DFT results

Compound, Symmetry, System, Theory, Remark, Result, observed
TlPb2InSe4, Cmmm, (201) surface, DFT (r2SCAN), -, γ_surf 0.21 J/m2, -
Si6TaW2, I4/mmm, -, DFT (r2SCAN), -, atomic volume 13.8 Å^3/atom, -
La3O6Y, R-3, window: 120 400, hybrid DFT (HSE06), -, "HSE06 frequency of the most intense Raman mode in the 120–400 cm⁻¹ range 287 cm^-1; Raman scattering efficiency of the strongest peak in the 120–400 cm⁻¹ range (HSE06) 115.2 10⁻⁹ per cm and steradian; HSE06-calculated total Raman efficiency S_tot in the 120–400 cm⁻¹ window without LO lines 371.8 10⁻⁹ per cm and steradian; area of the dominant Raman band in the 120–400 cm⁻¹ window normalised to the whole-spectrum area, from the HSE06 hybrid functional 28 %; ω_max(Γ) in HSE06 without LO-TO splitting 563 cm^-1", -
CsSrSbO3, P3, -, DFT (r2SCAN), -, crystallographic density Dx 4.85 g/cc; atomization energy per atom 4.41 eV per atom, -
wurtzite lithium chloride, -, -, DD-r2SCANH, -, calculated energy band gap 9.61 eV, "LiCl (NaCl structure, Fm-3m): band gap 9.5 eV (approximate value)"
Ga2N5Na, Cmc21, -, DFT (r2SCAN), -, atomic volume 12.2 Å^3/atom, -
Hf3AlB8, P6/mmm, -, DFT (r2SCAN), -, net magnetization 0.00 μ_B/atom, -
beryllium orthovanadate, C2, -, HSEsol, -, calculated energy band gap 4.67 eV, -
AlGaMgN4Si, I-4, -, r2SCAN+rVV10, -, net magnetization 0.00 μ_B/atom, -
MoO4Pd2, P2/c, -, DFT (r2SCAN), -, net magnetization 0.00 μ_B/atom, -
Ba5Co2N4, P4/ncc, temperature: 300, "Boltzmann equation in PET-OMat, on a structure that the potential relaxed and DFT didn't", without scattering by spins, κ_lat along the b axis at room temperature from the phonon Boltzmann equation with a machine-learned potential 0.84 W m⁻¹ K⁻¹; c-axis κ_lat at room temperature from Boltzmann transport with a machine-learned force field 0.94 W m⁻¹ K⁻¹, -
CdK2Si2Ti, P-4m2, -, r2SCANh, -, calculated minimum direct band gap 1.32 eV; crystallographic density Dx 3.09 g/cc; energy above the lowest-energy combination of other phases 200 meV per atom, -
CdLu2O4 (1 1 1), Fd-3m, -, DFT (r2SCAN), -, γ_surf 1.47 J/m2, -
CdK2Sn, Cmcm, -, DFT (r2SCAN), -, incompressibility 15 GPa, -
Pd16S7, I-43m, -, DFT (r2SCAN), -, E_f -0.32 eV per atom, "formation enthalpy -579 kJ/mol, or -0.261 eV per atom (give or take 0.016, at 298 K, by high-temperature mixing calorimetry)"
FMoO2, P4/mmm, -, DFT (r2SCAN), -, rigidity modulus 92 GPa; Young's modulus of elasticity 236 GPa, -
Re7Mn2Cu, P-6m2, -, DFT (r2SCAN), -, incompressibility 255 GPa, -
B8ReTaY2, Pmc21, -, DFT (r2SCAN), -, E_f -0.71 eV per atom, -
chalcopyrite BeSiAs2, I-42d, temperature: 300, Boltzmann equation in r2SCAN+rVV10, -, "average lattice thermal conductivity at room temperature (r2SCAN+rVV10) 127.5 W m⁻¹ K⁻¹; minimum over directions of the lattice thermal conductivity κl at room temperature from r2SCAN Boltzmann transport 126.58 W m⁻¹ K⁻¹; lattice thermal conductivity anisotropy ratio κ_max/κ_min at room temperature (BTE, r2SCAN) 1.02; average phonon broadening relative to mode frequency at room temperature from the BTE with the r2SCAN functional 0.20 %; r2SCAN BTE coherent share of κ_lat at room temperature 0.33 %", -
Cu3InO6, Cmmm, -, r2SCAN+U, -, net magnetization 0.00 μ_B/atom, -
BaCsSe4V, Pnma, -, hybrid DFT (HSE06), -, calculated minimum direct band gap 2.15 eV, -
As3Cl4Ga3Ge2H4, P3m1, -, r2SCAN+rVV10, -, E_f -0.51 eV per atom, -
Hf6InN4, R-3m, -, DFT-PBEsol, -, atomic volume 14.2 Å^3/atom, -
PdSnTh, F-43m, -, DFT (r2SCAN), -, atomic volume 26.0 Å^3/atom, -